First-principles data

We ran r2SCAN on WTa2N3 (P3) (biaxially strained by -3% in the (0001) plane) and found that its a-axis lattice constant is 5.032 Å, its c-axis lattice parameter is 5.921 Å, its ρ is 15.03 g/cm³, its mean distance to the closest neighbouring atom is 2.032 Å, its minimum distance from N to its nearest neighbors is 1.964 Å and its longest N–neighbour distance in the first coordination sphere is 2.158 Å.
We ran r2SCAN on ordered Cd0.5Hg0.5S0.25Te0.75 (P3m1) (biaxially strained by +0.5% in the (0001) plane) and found that its a-axis lattice constant is 4.554 Å, its c-axis lattice parameter is 14.76 Å, its ρ is 6.520 g/cm³, its mean distance to the closest neighbouring atom is 2.737 Å, its minimum distance from Hg to its nearest neighbors is 2.706 Å and its longest Hg–neighbour distance in the first coordination sphere is 2.852 Å.
Experimentally, C2N2S3 (Pnma) has a = 10.06, b = 12.715, c = 4.24 Å (diffraction, on the paper's own axes). When C2N2S3 (Pnma) is calculated with r2SCAN+D3(BJ), the a-axis lattice constant is 9.964 Å, the cell parameter along the b axis is 12.71 Å, the c-axis lattice parameter is 4.158 Å, the ρ is 1.869 g/cm³ and the mean distance to the closest neighbouring atom is 1.440 Å.
When SnMo2ZrS8 (P2/m) (under 4 GPa pressure) is calculated with r2SCAN+rVV10, the a-axis lattice constant is 5.925 Å, the cell parameter along the b axis is 3.427 Å, the c-axis lattice parameter is 11.12 Å, the ρ is 4.841 g/cm³, the mean distance to the closest neighbouring atom is 2.472 Å and the mean S-site bond distance (CN = 3) is 2.479 Å.
We ran r2SCAN on Al3FeSc4 (P4/mmm) (biaxially strained by +0.8% in the (001) plane) and found that its a-axis lattice constant is 3.264 Å, its c-axis lattice parameter is 13.73 Å, its ρ is 3.594 g/cm³, its mean distance to the closest neighbouring atom is 2.852 Å, its minimum distance from Al to its nearest neighbors is 2.918 Å and its longest Al–neighbour distance in the first coordination sphere is 3.630 Å.
Measurements on NiMoO4 (C2/m) find a = 9.592, b = 8.755, c = 7.655 Å (powder, X-ray diffraction, on the paper's own axes). We ran HSE06 on alpha-NiMoO4 (C2/m) (+1.6% biaxial strain in the (001) plane) and found that its a-axis lattice constant is 9.752 Å, its cell parameter along the b axis is 8.925 Å, its c-axis lattice parameter is 7.565 Å, its ρ is 4.852 g/cm³, its mean distance to the closest neighbouring atom is 1.820 Å and its minimum distance from Ni to its nearest neighbors is 2.019 Å.
When In2Au4Ba3 (C2/m) (ε_[010] = -0.8%, uniaxial) is calculated with r2SCAN, the a-axis lattice constant is 12.58 Å, the cell parameter along the b axis is 4.774 Å, the c-axis lattice parameter is 9.684 Å, the ρ is 8.936 g/cm³, the mean distance to the closest neighbouring atom is 3.003 Å and the minimum distance from Ba to its nearest neighbors is 3.314 Å.
We ran r2SCAN on Ni2Co5Si2Ge2 (P3m1) and found that its a-axis lattice constant is 3.863 Å, its c-axis lattice parameter is 9.937 Å, its ρ is 7.934 g/cm³ and its mean distance to the closest neighbouring atom is 2.319 Å.
When ordered AlP0.25As0.25Sb0.5 (Cm) (ε_[001] = -3%, uniaxial) is calculated with HSE06, the a-axis lattice constant is 13.81 Å, the cell parameter along the b axis is 4.191 Å, the c-axis lattice parameter is 6.980 Å, the ρ is 3.823 g/cm³, the mean distance to the closest neighbouring atom is 2.456 Å and the minimum distance from As to its nearest neighbors is 2.422 Å.
We ran r2SCAN+D3(BJ) on C12H8AgN5O3 (C2) (under 1.5 GPa pressure) and found that its a-axis lattice constant is 26.72 Å, its cell parameter along the b axis is 6.242 Å, its c-axis lattice parameter is 3.438 Å, its ρ is 2.202 g/cm³, its mean distance to the closest neighbouring atom is 1.192 Å and its minimum distance from H to its nearest neighbors is 1.078 Å.
When MoPbF6 (I4/m) is calculated with r2SCAN (remark: doubtful), the a-axis lattice constant is 6.109 Å.
We ran PBEsol on ordered LiTaSe1.5S0.5 (P3m1) and found that its a-axis lattice constant is 3.423 Å, its c-axis lattice parameter is 13.39 Å, its ρ is 7.884 g/cm³ and its mean distance to the closest neighbouring atom is 2.563 Å.